Calculated properties

compound; symmetry; system; lab value; theory; remark; result
La4Ni3Ir; Pm; -; -; DFT-PBEsol; -; "electronic density of states near the Fermi level (within about 0.4 eV) 1.166 states/eV per atom; Hill-averaged shear modulus GH 9.31 GPa; Hill-averaged Young's modulus 25.84 GPa; maximum phonon frequency at Γ (simulation cell) 274.9 cm-1; LaIr–LaNi mixing energy (R-3m endmembers as reference) -12.17 meV per atom; ν (Hill average) 0.388"
BaSrAuP; F-43m; -; -; DFT-PBEsol; -; "C44 21.05 GPa; ν (Hill average) 0.266; polycrystalline longitudinal elastic wave velocity vl 3.445 km/s; vt (polycrystal) 1.944 km/s; Debye temperature (elastic) 213.8 K"
GaAlTe2Se; Cm; -; -; DFT-HSE06; -; volume 30.1 Å³ per atom
Zn7S2Te5; R3m; -; -; DFT-r2SCAN; -; calculated lowest direct bandgap 0.818 eV
W3VC4; P-6m2; -; -; DFT-PBEsol; without LO-TO splitting; highest-frequency Γ mode without LO–TO splitting 755 cm-1
Cs2Cd2SSe2; C2/m; +1% biaxial strain in the (100) plane; -; GW (G0W0 from r2SCAN); -; calculated lowest direct bandgap 2.667 eV
CsBrF2; R-3m; +0.75% biaxial strain in the (0001) plane; -; r2SCAN+D3(BJ); -; "strain energy Es -0.002 meV per atom; mean biaxial stress (tension positive) 0.264 GPa"
PdCu4; I4/m; +2.25% uniaxial strain along [001]; -; MACE-MPA-0 (machine-learned potential); without LO-TO splitting; highest-frequency Γ mode without LO–TO splitting 205 cm-1
B7N4As3; I-4m2; -; -; PET-OMat-S (machine-learned potential); -; "frequency of the lowest Γ-point optical mode (negative values denote imaginary frequencies) 115.5 cm-1; average lattice thermal conductivity at room temperature 34.17 W/m·K; κL perpendicular to c at room temperature 44.78 W/m·K; average lattice thermal conductivity of the isotopically pure crystal at room temperature 34.88 W/m·K"
half-Heusler ZrIrSb; -; -3.6% biaxial strain in the (001) plane; unstrained ZrIrSb (F-43m): optical gap 1.9 eV (diffuse reflectance); HSE03; -; calculated Eg 1.71 eV
CuAl2-type Ta2Ni; I4/mcm; +2% biaxial strain in the (100) plane, other dimensions held; -; DFT-r2SCAN; -; frequency of the lowest Γ-point optical mode (negative values denote imaginary frequencies) 76.52 cm-1
Fe2PtPd; Cmmm; -; -; DFT-r2SCAN; -; "electronic density of states near the Fermi level (within about 0.2 eV) 0.596 states/eV per atom; mean magnitude of the group velocity on the Fermi surface 4.702 10⁵ m/s; spin polarisation in the vicinity of the Fermi level -60.31 %; Hill-averaged shear modulus GH 82.81 GPa; Hill-averaged Young's modulus 218.1 GPa; largest local spin magnetic moment μ_spin 3.284 μ_B"